DFT results

When HfZr2TiO8 (P-42m) (+0.75% biaxial strain in the (001) plane) is calculated with PET-OMat-S+D3(BJ) (machine-learned potential), the V/N is 11.0 Å3/atom.

We ran HSE03 on trigonal Y4GaAlAs6 (P3m1) and found that its calculated lowest direct bandgap is 1.031 eV.

When rhombohedral IrPt2NiSi2 (R-3m) is calculated with revPBE, the calculated bandgap energy is 0.00 eV.

We ran PBE on monoclinic HfZr3TiN5 (Cm) (+2.4% strain along [001], no Poisson relaxation) and found that its density of states N(E) averaged over approximately E_F ± 0.2 eV is 0.370 states/eV per atom.

When MgCd5S3Se3 (P3m1) (-1% biaxial strain in the (0001) plane) is calculated with PET-OMAD-S (machine-learned potential), the strain-induced change in total energy is 1.415 meV per atom and the ⟨σ_∥⟩ (tension positive) is -0.870 GPa.

We ran PET-OMat-S (machine-learned potential) on tetragonal CrReO6 (P4mm) (remark: doubtful: it relaxed to a cell whose proportions differ from the given one's by over 8%) and found that its bulk elastic modulus is 44 GPa.

We ran LDA on hexagonal NaLiS2 (P63/mmc) (ε_biax = +2.25% in the (0001) plane, all other strains zero) and found that its CBM effective mass is 0.37 m_e.

We ran PBE on tetragonal CuGaTe2 (copper gallium telluride) (P4/mmm) and found that its density of states N(E) averaged over approximately E_F ± 0.2 eV is 0.456 states/eV per atom and its average band velocity magnitude at E_F is 7.760 10⁵ m/s.

When Tl4C2Ge (R3m) is calculated with LDA, the density of states N(E) averaged over approximately E_F ± 0.2 eV is 0.392 states/eV per atom.

When tetragonal TiNbO4 (P-4m2) (P = 8 GPa) is calculated with MACE-MPA-0 (machine-learned potential), the V/N is 10.2 Å3/atom.

When hexagonal Al2SeS (P-6m2) is calculated with PBE+D3(BJ), the elastic stiffness c13 is 9.55 GPa, the elastic stiffness c33 is 37.33 GPa, the elastic stiffness c44 is 8.54 GPa and the Poisson's ratio (Voigt–Reuss–Hill average) is 0.251.

When monoclinic Ga5AlSb6 (Cm) is calculated with PET-OMat-S+D3(BJ) (machine-learned potential), the lowest optical phonon frequency at Γ (imaginary shown as negative) is 40.95 cm-1.

As measured, unstrained Cr3Si (Pm-3n) has a volume of 11.81 Å³/atom (diffraction). We ran r2SCAN on Cr3Si (Pm-3n) (-1% biaxial strain in the (110) plane) and found that its V/N is 11.0 Å3/atom.

In experiments on unstrained BaHg (CsCl type, Pm-3m), the band gap is 0 eV (a metal, no gap). When cubic BaHg (Pm-3m) ((001) plane strained biaxially by -1%) is calculated with PBE+D4, the calculated bandgap energy is 0.00 eV.

We ran PET-MAD-S 1.6 (machine-learned potential) on tetragonal GeCuPF (P4/mmm) and found that its V/N is 14.9 Å3/atom.

We ran PBE on MgCdSe2 (R3m) and found that its unit cell dimension a is 4.315 Å, its c lattice constant is 21.07 Å, its density ρ is 4.322 g cm⁻³, its mean nearest-neighbour (NN) spacing is 2.619 Å, its shortest Se–neighbor distance in the first coordination shell is 2.598 Å and its longest Se bond length in the first coordination shell is 2.679 Å.

We ran PBEsol on tetragonal WMoO6 (P4cc) (remark: doubtful) and found that its CBM effective mass is 0.25 m_e.

Measurements on Ba2BiTaO6 (R-3) find a band gap of 3.2 eV (film, 40 nm, optical absorption). We ran PBE0@PBE on monoclinic Ba2BiTaO6 ((001) plane strained biaxially by +0.5%) and found that its calculated lowest direct bandgap is 4.396 eV.

We ran MACE-MPA-0 (machine-learned potential) on cubic Co3Te4 (Fd-3m) and found that its lowest optical phonon frequency at Γ (imaginary shown as negative) is 83.69 cm-1.

When post-perovskite calcium iridate ((001) plane strained biaxially by +1.6%) is calculated with PBEsol, the longest O bond length in the first coordination shell is 2.050 Å and the ε_⊥ (normal to the (001) plane) is -0.922 %.

When monoclinic YSc2In3N6 (Cm) is calculated with MACE-MPA-0 (machine-learned potential), the Hill shear modulus is 91.28 GPa, the VRH Young's modulus is 229.8 GPa, the Poisson's ratio (Voigt–Reuss–Hill average) is 0.259, the longitudinal sound velocity v_l (polycrystalline) is 6.547 km s⁻¹, the transverse sound velocity v_t of the polycrystalline aggregate is 3.735 km s⁻¹ and the Debye temperature from elastic wave velocities is 527.7 K.

We ran vdW-DF2 on monoclinic Ca2Ag3Ga3 (Pm) ((010) plane strained biaxially by +1.5%) and found that its calculated bandgap energy is 0.00 eV.

We ran PBEsol on In2GaN3 (Imm2) and found that its V/N is 14.0 Å3/atom.

We ran r2SCAN on Ba2NiCrO6 (P4/mmm) and found that its density of states N(E) averaged over approximately E_F ± 0.2 eV is 0.403 states/eV per atom, its spin polarization ratio near the Fermi energy is 69.12 % and its highest spin moment of any atom is 1.212 μB.

When rhombohedral LiCuBi2S6 (R3) ((0001) plane strained biaxially by +1.2%) is calculated with MACE-MPA-0 (machine-learned potential), the strain-induced change in total energy is 1.385 meV per atom and the ⟨σ_∥⟩ (tension positive) is 0.834 GPa.

We ran PET-OMAD-S (machine-learned potential) on cubic AgCu2Sn (F-43m) and found that its formation energy per atom is 0.11 eV atom⁻¹.

When cubic K2LiMnF6 (Fm-3m) is calculated with PBEsol, the unit cell dimension a is 7.969 Å, the density ρ is 3.334 g cm⁻³ and the mean nearest-neighbour (NN) spacing is 2.122 Å.

Measurements on unstrained RbCl (Fm-3m) find a static permittivity of 5 (at 2 MHz). When B2 rubidium chloride ((110) plane strained biaxially by -0.5%) is calculated with PBEsol, the static relative permittivity is 7.5.

When monoclinic SnSi3O8 (C2/m) ((010) plane strained biaxially by +2%) is calculated with GLLB-SC, the calculated lowest direct bandgap is 5.761 eV.

We ran r2SCAN on tetragonal TiSi3O8 (P-4m2) (-1% [001] uniaxial strain) and found that its unit cell dimension a is 5.400 Å, its c lattice constant is 7.636 Å, its density ρ is 1.940 g cm⁻³, its mean nearest-neighbour (NN) spacing is 1.624 Å, its shortest Ti–neighbor distance in the first coordination shell is 1.786 Å and its longest Ti bond length in the first coordination shell is 1.786 Å.

When BaSnF4 (P21) (on the lattice of PbSnF4) is calculated with PBE, the calculated bandgap energy is 3.76 eV.

Experiment gives PbSe (Fm-3m) a bulk modulus of 47.7 GPa (cubic, from elastic constants). When rock-salt lead selenide (Fm-3m) is calculated with MS2, the bulk elastic modulus is 54 GPa.